The (11-20) surface of Si5C (space group P3m1) (7.2 Å film) was studied in PW91, where its N(E) within ~0.2 eV of EF equals 0.195 states/eV per atom.
Hf₂SiGeTe₈ (space group Cm) was studied in rev-vdW-DF2, where its cell volume per atom equals 29.7 Å³/atom.
A (110) slab of ScNbGa₂ (space group P4/mmm) (8.2 Å film) was studied in GGA-PBEsol, where its N(E) within ~0.2 eV of EF equals 0.769 states/eV per atom.
Within PBE0@PBE, Ba₂HF₃ (space group R3m) is found to have a computed minimum direct band gap of 6.122 eV.
A neutral Ge vacancy (site 5 of 5) in Ge5SiN8 (space group Pm) (28-atom cell) was studied in HSE06 hybrid DFT, where its computed widest gap in the density of states around EF equals 1.514 eV, its computed energy gap between occupied and unoccupied states equals 0.000 eV, its cell spin magnetic moment equals 4 μ_B and its maximum local spin moment equals 0.794 μ_B.
Within GGA-PBE, a (010) slab of WMoGeSi₃ (space group Amm2) (6.9 Å film) is found to have a γ_surf of 2.04 J m-2.
InGa3AlBP6 (space group P1) was studied in GGA-PBEsol, where its conduction-band effective mass equals 0.36 m₀.
FeNi₂ZnAl₂ (space group Pm) was studied in GGA-PBE, where its ΔHf equals -0.41 eV atom⁻¹.
wurtzite GaP was studied in GGA-PBE, where its ΔHf equals -0.41 eV atom⁻¹. Experiment gives GaP (zincblende, F-43m) a formation enthalpy of -102.5 kJ/mol (300 K).
Neutral Vac_Se in GeSe (space group Pnma) (under +2% of biaxial strain in the (100) plane, 32-atom cell, Se-rich) was studied in rVV10, where its formation energy E_f equals 2.21 eV.
Ti₂Ag (space group I4/mmm) was studied in EAM (force field), where its cell volume per atom equals 17.9 Å³/atom.
Within GGA-PBEsol, N_O (next to 1 Nb and 1 Ti) in Pb₂TiNbO₆ (space group P4/mmm) (1 in 18) is found to have a unit-cell parameter a of 3.976 Å, a cell length c of 8.000 Å, an average distance from the dopant site to its 2 nearest neighbors of 1.968 Å and a relative change in mean atomic volume of 0.086 %.
Within PBE+D3(BJ), γ-InSe (space group R3m) is found to have a computed widest gap in the density of states around EF of 0.280 eV and a computed energy gap between occupied and unoccupied states of 0.280 eV. In experiments on InSe (R3m), the band gap is 1.35 eV (layered bulk crystal, polytype not specified, optical transmission).
Within r2SCAN meta-GGA, CsAgF₃ (space group I4/mcm) is found to have a unit-cell parameter a of 6.349 Å, a cell length c of 8.705 Å, a density of 5.636 g/cm³, a mean nearest-neighbour (NN) spacing of 2.318 Å and a minimum distance between any two atoms of 2.095 Å. When it is measured, a = 6.489, c = 8.52 Å (tetragonal distorted perovskite).
NbC (space group I4/mmm) (under -0.8% of biaxial strain in the (001) plane) was studied in rev-vdW-DF2, where its N(E) within ~0.4 eV of EF equals 0.354 states/eV per atom.
A neutral Al vacancy (site 1 of 3) in WAl5 (space group P6322) (48-atom cell) was studied in r²SCAN+rVV10, where its N(E) within ~0.4 eV of EF equals 0.204 states/eV per atom.